hexagonal K3Sb7 (space group P63mc, hexagonal) by DFT (r2SCAN) -> volume per atom 53.7 Å3/atom
hexagonal Fe3GaGe2 (space group P6/mmm, hexagonal) by DFT-PBE -> volume per atom 14.6 Å3/atom
triclinic S5O4 (space group P1, triclinic) by rev-vdW-DF2 -> volume per atom 16.9 Å3/atom
salesite (basic copper iodate) by DFT (r2SCAN) -> volume per atom 12.5 Å3/atom; vs measured: volume 12.35 Å³/atom (diffraction)